{"compound": "Co₂Cu₁₃", "space_group": "No. 12", "method": "PET-OMat-S (machine-learned potential)", "G_Hill [GPa]": 53.60, "polycrystalline Young's modulus (Hill) [GPa]": 143.4, "Voigt-Reuss-Hill Poisson ratio ν_VRH": 0.338, "polycrystalline P-wave velocity [km s⁻¹]": 4.948, "speed of sound (shear waves, polycrystal) [km s⁻¹]": 2.447, "Debye temperature ΘD from the average sound velocity [K]": 360.5}
{"compound": "ZrTe₅", "space_group": "No. 63", "system": "+1.5% uniaxial strain along [001]", "experiment": "unstrained ZrTe5 (orthorhombic Cmcm): band gap = 0.01 eV (single crystal, 2 K, magneto-optical transmission)", "method": "LDA", "theoretical Eg [eV]": 0.00}
{"compound": "MnEr₂BaO₅", "space_group": "No. 71", "method": "PBEsol", "density [g/cm³]": 8.300, "mean nearest-neighbor separation [Å]": 2.184, "lattice constant a [Å]": 3.717, "b lattice parameter [Å]": 5.752, "lattice constant c [Å]": 11.36, "average distance from the Mn site to its 2 nearest neighbors [Å]": 1.859}
{"compound": "AlAgY", "space_group": "No. 62", "method": "LDA", "near-Fermi-level density of states (DOS, window half-width ≈ 0.4 eV) [states/eV per atom]": 0.659}
{"compound": "GaIn₅P₄Sb₂", "space_group": "No. 25", "system": "+0.8% biaxial strain in the (010) plane", "method": "r2SCAN", "cell volume per atom [Å³/atom]": 27.9}
{"compound": "Ga₂BeSiN₄", "space_group": "No. 121", "method": "PET-OMat-S (machine-learned potential)", "softest optical mode frequency at q = 0 (negative if unstable) [cm^-1]": 214.5}
{"compound": "MnTl₂SiTe₄", "space_group": "No. 121", "method": "HSE06", "theoretical Eg [eV]": 1.11}
{"compound": "alpha-MoB2", "space_group": "P6/mmm", "system": "+3% biaxial strain in the (11-20) plane", "method": "r2SCAN", "strain along the (112̄0) plane normal [%]": -1.544}